DFT results

Task: estimate the DFT-r2SCAN result for monoclinic Ag1 Cl6 Na5 in No. 12.
Answer: distance to the next valence band 0.01 eV

Task: estimate the r2SCAN+U shifted to the HSE06 gap result for KBe2VF8 in R-3.
Answer: onset of direct absorption at 1 per μm 6.02 eV, theoretical onset above band gap 2.20 eV, onset of direct absorption at 10 per μm 7.41 eV, direct absorption at 589 nm 0.00 per μm and efficiency of an ideal solar cell 0.5 μm thick by direct absorption 0.0 %

Task: estimate the r2SCAN+rVV10 result for the 121Sb Mössbauer resonance in tetragonal Ba1 In2 Sb1 in No. 99.
Answer: isomer shift against InSb (Sb) 0.04 mm/s, quadrupole coupling (Sb) -1.97 mm/s, field gradient Vzz (Sb) 4.50 ×10²¹ V/m² and field gradient's asymmetry (Sb) 0.00

Q: What does r2SCAN+rVV10 give for tetragonal Ba5 P2 Sb1 in No. 140?
A: The bulk modulus is 30 GPa.

Q: What does DFT-r2SCAN give for tetragonal Mn4 Ni15 Si1 in No. 123?
A: The resistivity times mean free path along worst axis is 19.8 ×10⁻¹⁶ Ω m² and the spin polarisation of current is 52 %.

Task: estimate the DFT-r2SCAN result for Ba2MgPd4Sn3 in P-4m2.
Answer: electrons per atom (filled shells, Sn 5p) 3.1 and band centre from the Fermi level (filled shells, Sn 5p) -2.48 eV

Task: estimate the DFT-r2SCAN result for monoclinic C1 Fe1 Ge1 Mn2 in No. 12.
Answer: resistivity times mean free path along worst axis 22.7 ×10⁻¹⁶ Ω m²

Task: estimate the DFT-HSE06 result for orthorhombic ordered HfSe1.5S0.5 in No. 31.
Answer: theoretical band gap 1.28 eV
As measured, HfSe1.5S0.5 (alloy, P-3m1) has a band gap of 1.35 eV (300 K, optical absorption edge).

Q: What does DFT-r2SCAN give for monoclinic Bi1 Ge1 Sc4 Se2 in No. 10?
A: The mean Bader basin volume (Sc) is 11.9 Å³, the mean Bader basin volume (Ge) is 32.1 Å³, the mean Bader basin volume (Bi) is 36.8 Å³ and the mean Bader basin volume (Se) is 31.2 Å³.

Task: estimate the r2SCAN+U+rVV10 shifted to the HSE06 gap result for triclinic Cl8 Ge2 K1 V1 in No. 2.
Answer: refractive index at long wavelengths 1.95, electronic permittivity 3.82, refractive index at 589 nm 2.04, birefringence at long wavelengths 0.098, birefringence at 589 nm 0.170 and onset of direct absorption at 1 per μm 2.59 eV

Q: What does DFT-r2SCAN give for orthorhombic Ge1 Nd1 Rh1 in No. 62?
A: The volume is 19.9 Å³ per atom.

Q: What does DFT-r2SCAN give for orthorhombic Ga1 Mg1 Sr3 in No. 63?
A: The absorption of a small sphere in water (400 to 700 nm) is 39 μm²/μm³ and the absorption of a small sphere in water (700 to 1350 nm) is 6.6 μm²/μm³.

Q: What does r2SCAN+rVV10 give for KPrGeSe4 in P21?
A: The mean Bader charge (K) is 0.84 e, the mean Bader charge (Pr) is 1.91 e, the mean Bader charge (Ge) is 1.01 e and the mean Bader charge (Se) is -0.94 e.

Task: estimate the r2SCAN shifted to the HSE06 gap result for tetragonal Ge1 Hf1 O4 in No. 141.
Answer: onset of direct absorption at 1 per μm 6.45 eV, theoretical onset above band gap 0.19 eV, onset of direct absorption at 10 per μm 7.19 eV, direct absorption at 589 nm 0.00 per μm and efficiency of an ideal solar cell 0.5 μm thick by direct absorption 0.0 %

Task: estimate the DFT-r2SCAN result for BaPtO3 in C2/m.
Answer: mean electron mass 1.30 electron masses

Q: What does r2SCAN shifted to the HSE06 gap give for B1 InN?
A: The direct absorption at 589 nm is 4.0 per μm and the efficiency of an ideal solar cell 0.5 μm thick by direct absorption is 10.8 %.

Task: estimate the DFT-r2SCAN result for tetragonal N3 V4 in No. 139.
Answer: Curie Weiss temperature 8.1 K

Q: What does DFT-HSE06 give for rhombohedral Ag1 Bi1 P2 Se6 in No. 148?
A: The theoretical least direct gap is 2.06 eV, the theoretical band gap with spin-orbit coupling is 1.59 eV and the theoretical least direct gap with spin-orbit coupling is 1.59 eV.
Measurements on it find a smallest direct gap of 1.67 eV (at 20 K, by thermoreflectance, on a thin flake) and a band gap of 1.4 eV (powder, 295 K, diffuse reflectance).

Task: estimate the DFT-r2SCAN result for monoclinic Au1 F6 Na2 in No. 14.
Answer: net moment 0.11 μB per atom

Q: What does DFT-r2SCAN give for tetragonal La2 Mn1 Rh4 Sb3 in No. 115?
A: The nearest neighbours (Rh–Sb) is 2.58 Å, the nearest neighbours (Mn–Rh) is 2.59 Å and the nearest neighbours (La–Sb) is 3.38 Å.

Q: What does DFT-r2SCAN give for orthorhombic Cr1 Ge1 Ti1 in No. 62?
A: The shear modulus is 79.8 GPa, the Young's modulus is 195 GPa, the Poisson ratio is 0.22, the density is 6.29 g/cm³, the hydrostatic bulk modulus is 114 GPa and the universal anisotropy index is 0.67.

Q: What does DFT-r2SCAN give for monoclinic Ag3 F6 I2 Sn1 in No. 12?
A: The magnetisation is 0.029 T and the spin polarisation at Fermi level is -45 %.

Task: estimate the DFT-HSE06 result for tetragonal Fe1 Pd5 S1 in No. 123.
Answer: theoretical band gap 0.00 eV

Task: estimate the DFT-r2SCAN result for the 99Ru Mössbauer resonance in tetragonal Rh1 Ru1 Sc1 Si2 in No. 119.
Answer: isomer shift against Ru metal (Ru) -0.28 mm/s, quadrupole coupling (Ru) 0.20 mm/s, field gradient Vzz (Ru) 2.60 ×10²¹ V/m² and field gradient's asymmetry (Ru) 0.00

Q: What does DFT-r2SCAN give for Ca3Pt2In in Immm?
A: The theoretical band gap is 0.00 eV.

Q: What does DFT-r2SCAN give for Ca4Bi2O9 in P21/c?
A: The hole mass (along a) is 2.8 m_e and the hole mass (along b) is 5.5 m_e.

Task: estimate the r2SCAN+rVV10 result for monoclinic Cr1 Sb1 Te4 in No. 12.
Answer: bulk modulus 40 GPa

Q: What does DFT-r2SCAN give for SrSn(AsO4)2 in C2/m?
A: The volume is 14.3 Å³ per atom.

Task: estimate the DFT-r2SCAN result for C13H12N2O3 in P-1.
Answer: r2SCAN gap without the coupling 3.17 eV

Task: estimate the r2SCAN+rVV10 result for trigonal F1 Ir1 S1 in No. 156.
Answer: bulk modulus 64 GPa

Task: estimate the DFT-r2SCAN result for La2Rh2Al3 in C2/m.
Answer: mean Bader basin volume (La) 23.5 Å³, mean Bader basin volume (Rh) 29.7 Å³ and mean Bader basin volume (Al) 13.3 Å³

Task: estimate the DFT-r2SCAN result for hexagonal Hf1 Ni9 Sc2 in No. 194.
Answer: nearest neighbours (Ni–Ni) 2.36 Å, nearest neighbours (Sc–Ni) 2.71 Å and nearest neighbours (Hf–Ni) 2.74 Å